DFT results

NaLi2RhCl6 (R3) | r²SCAN | effective mass of conduction electrons within the a–b plane 7.3 m_0 | effective electron mass in the c direction 5.0 m_0
Tl2SrCr2O8 (R-3m) | r²SCAN | bulk modulus B_0 40 GPa
Sr2Co5B4 (Fmmm) | r²SCAN | ρλ product along the least favorable axis 27.1 ×10⁻¹⁶ Ω m² | degree of spin polarization of the current -8 %
Fe2NiGa (P4/mmm) | r²SCAN | μ_0M 1.36 T | spin polarization ratio at the Fermi level -47 %; vs experimental value: Fe2NiGa (inverse Heusler, Hg2CuTi type, F-43m): saturation moment per atom = 1.222 μB (SQUID magnetometry)
Tl3AgU2Te6 (C2/m) | r²SCAN+rVV10 | average Tl Bader charge 0.47 e | average Ag Bader charge 0.30 e | average U Bader charge 1.72 e | average Te Bader charge -0.86 e
Ba2CuMgSb2F14 (P-1) | r²SCAN+U | nearest-neighbour bond length d(Cu–F) 1.86 Å | nearest-neighbour bond length d(Mg–F) 1.91 Å | nearest-neighbour bond length d(Sb–F) 2.01 Å | nearest-neighbour bond length d(Ba–F) 2.49 Å
AuSn2Se4 (Cc) | r²SCAN+rVV10 | plasma energy 2.60 eV | rms Fermi velocity ⟨v_F²⟩^(1/2) 5.29 ×10⁵ m/s | interconnect figure of merit ρλ 38.5 ×10⁻¹⁶ Ω m² | lowest free-carrier plasma energy 2.27 eV | maximum plasma frequency 2.76 eV | ρλ product along the best axis 34.7 ×10⁻¹⁶ Ω m²
Au5InSb (P4/mmm) | r²SCAN | DOS at E_F 0.32 per eV per atom